OFR2 run on IrAl (P3m1, No. 156), in the NiAl lattice finished: density of states within about 0.2 eV of the Fermi energy = 0.514 states/eV per atom
SCAN run on FePtNi (I4mm, No. 107), +2.4% equibiaxial strain in (110), other strain components zero finished: density of states within about 0.2 eV of the Fermi energy = 0.725 states/eV per atom, average band velocity magnitude at EF = 4.453 10⁵ m/s, spin polarization around the Fermi energy = -55.66 %, largest on-site spin moment = 3.221 μ_B
WC run on Mn2N (P63/mmc), at 4 GPa finished: density of states within about 0.2 eV of the Fermi energy = 0.838 states/eV per atom
DFT (LDA) run on YV2Sn2 (I4/mmm, No. 139), in the YV2Ge2 lattice finished: density of states within about 0.2 eV of the Fermi energy = 0.437 states/eV per atom
TM run on CdSn3Te4 (P4/mmm) finished: density of states within about 0.2 eV of the Fermi energy = 0.179 states/eV per atom
DFT (LDA) run on Zr2TiNb6 (Fmmm, No. 69), under 9 GPa finished: density of states within about 0.2 eV of the Fermi energy = 1.555 states/eV per atom
r²SCAN-L run on Al2AuZn3 (R-3m) finished: density of states within about 0.2 eV of the Fermi energy = 0.332 states/eV per atom
GFN1-xTB (tight binding) run on SnGe5Si2 (Cmm2, No. 35), +4.5% equibiaxial strain in (001), other strain components zero finished: density of states within about 0.2 eV of the Fermi energy = 0.053 states/eV per atom, E_strain = 43.42 meV atom⁻¹, ⟨σ∥⟩ (tension positive) = 5.535 GPa
r²SCAN-L run on Ba2Sb (Fm-3m, No. 225), in the Ba2As lattice finished: density of states within about 0.2 eV of the Fermi energy = 0.708 states/eV per atom, average band velocity magnitude at EF = 3.499 10⁵ m/s
mTASK run on InGaAsBi (P-4m2, No. 115) finished: density of states within about 0.2 eV of the Fermi energy = 0.019 states/eV per atom
PBEsol+U+SOC run on Y2PdAg (P4/mmm, No. 123) finished: density of states within about 0.2 eV of the Fermi energy = 0.778 states/eV per atom
r²SCAN+rVV10 run on TiSeTe (P63mc) finished: density of states within about 0.2 eV of the Fermi energy = 0.389 states/eV per atom
AM05 run on Ba5In (P4/mmm), +1.2% biaxial strain in the (100) plane finished: density of states within about 0.2 eV of the Fermi energy = 1.480 states/eV per atom
DFT-HSE06 run on Mg6IrPd2 (P-3m1, No. 164) finished: density of states within about 0.2 eV of the Fermi energy = 0.310 states/eV per atom
DFT-r2SCAN run on HfTaNbC3 (I4mm, No. 107) finished: density of states within about 0.2 eV of the Fermi energy = 0.302 states/eV per atom, directionally averaged bare plasma frequency = 6.518 eV, Drude plasma frequency for light polarized in the basal plane = 6.370 eV, unscreened plasma frequency along c = 6.803 eV, directionally averaged resistivity–mean free path product = 9.395 10⁻¹⁶ Ω m², (ρλ)_ab = 9.835 10⁻¹⁶ Ω m²
MS1 run on NbZrCN (R3m) finished: density of states within about 0.2 eV of the Fermi energy = 0.326 states/eV per atom, average band velocity magnitude at EF = 6.792 10⁵ m/s
WC run on CaZnRuSi2 (I-4m2) finished: density of states within about 0.2 eV of the Fermi energy = 0.513 states/eV per atom
DFT-PBEsol run on GeTe (germanium(II) telluride) (P6_3/mmc, No. 194) finished: density of states within about 0.2 eV of the Fermi energy = 0.188 states/eV per atom, average band velocity magnitude at EF = 6.507 10⁵ m/s, Voigt–Reuss–Hill shear modulus = 26.91 GPa, Hill Young's modulus EH = 68.87 GPa, elastic tensor component C11 = 69.70 GPa, elastic tensor component C12 = 34.17 GPa; vs experiment: GeTe (R3m): shear modulus 20 GPa (resonant ultrasound spectroscopy at room temperature), Young's modulus 50.9 GPa (resonant ultrasound spectroscopy at room temperature)
DFT-r2SCAN run on Ru2Pt3 (R-3m, No. 166), biaxial ε∥ = +1.6%, (0001) plane finished: density of states within about 0.2 eV of the Fermi energy = 1.079 states/eV per atom, E_strain = 13.35 meV atom⁻¹, ⟨σ∥⟩ (tension positive) = 8.613 GPa
SOGGA run on Ca2IrCdC (P4/mmm) finished: density of states within about 0.2 eV of the Fermi energy = 0.438 states/eV per atom
DFT-PBEsol run on TaPt6Al (P4/mmm) finished: density of states within about 0.2 eV of the Fermi energy = 0.203 states/eV per atom, Voigt–Reuss–Hill shear modulus = 111.2 GPa, Hill Young's modulus EH = 293.0 GPa, elastic tensor component C11 = 382.4 GPa, elastic tensor component C12 = 212.5 GPa, elastic tensor component C13 = 210.7 GPa
LAK run on fluorite-type platinum dialuminide (Fm-3m, No. 225) finished: density of states within about 0.2 eV of the Fermi energy = 0.378 states/eV per atom, average band velocity magnitude at EF = 10.39 10⁵ m/s
DFT-r2SCAN run on KBaRu2O6 (Pmmm, No. 47), in the KBaTi2O6 lattice finished: density of states within about 0.2 eV of the Fermi energy = 0.282 states/eV per atom, spin polarization around the Fermi energy = 3.59 %, largest on-site spin moment = 1.430 μ_B
AM05 run on Ta4Nb3 (P6/mmm) finished: density of states within about 0.2 eV of the Fermi energy = 0.977 states/eV per atom
HISS run on Sc5Co4Ni (P4/mmm, No. 123), uniaxial strain ε = +2.4% along [100] finished: density of states within about 0.2 eV of the Fermi energy = 0.319 states/eV per atom, spin polarization around the Fermi energy = 18.02 %, largest on-site spin moment = 1.585 μ_B, E_strain = 4.661 meV atom⁻¹, stress along the uniaxial loading direction (positive for tension) = 3.584 GPa
DFT-r2SCAN run on Sc3WO (Pm-3m) finished: density of states within about 0.2 eV of the Fermi energy = 0.535 states/eV per atom, directionally averaged bare plasma frequency = 3.762 eV, directionally averaged resistivity–mean free path product = 16.47 10⁻¹⁶ Ω m²
DFT-PBEsol run on ScIr2Ga (Fm-3m, No. 225), biaxial ε∥ = -1%, (110) plane finished: density of states within about 0.2 eV of the Fermi energy = 0.101 states/eV per atom, E_strain = 3.715 meV atom⁻¹, ⟨σ∥⟩ (tension positive) = -4.128 GPa
WC run on Co4Ni (Immm, No. 71) finished: density of states within about 0.2 eV of the Fermi energy = 1.143 states/eV per atom, spin polarization around the Fermi energy = -73.05 %, largest on-site spin moment = 1.708 μ_B
DFT-r2SCAN run on LaPdAuAg (R3m, No. 160) finished: density of states within about 0.2 eV of the Fermi energy = 0.369 states/eV per atom, average band velocity magnitude at EF = 5.813 10⁵ m/s, directionally averaged bare plasma frequency = 4.192 eV, Drude plasma frequency for light polarized in the basal plane = 4.702 eV, unscreened plasma frequency along c = 2.918 eV, directionally averaged resistivity–mean free path product = 18.48 10⁻¹⁶ Ω m²
DFT-PBEsol run on CaNbB4 (P6/mmm, No. 191) finished: density of states within about 0.2 eV of the Fermi energy = 0.320 states/eV per atom, Voigt–Reuss–Hill shear modulus = 190.3 GPa, Hill Young's modulus EH = 430.7 GPa, elastic tensor component C11 = 511.2 GPa, elastic tensor component C12 = 52.41 GPa, elastic tensor component C13 = 69.51 GPa
SCAN+rVV10 run on Sn2GePb5 (Cmm2, No. 35) finished: density of states within about 0.2 eV of the Fermi energy = 0.192 states/eV per atom
DFT-PBEsol run on CuAuIn4 (P4/mmm, No. 123) finished: density of states within about 0.2 eV of the Fermi energy = 0.334 states/eV per atom, directionally averaged bare plasma frequency = 7.396 eV, Drude plasma frequency for light polarized in the basal plane = 7.437 eV, unscreened plasma frequency along c = 7.313 eV, directionally averaged resistivity–mean free path product = 10.94 10⁻¹⁶ Ω m², (ρλ)_ab = 10.90 10⁻¹⁶ Ω m²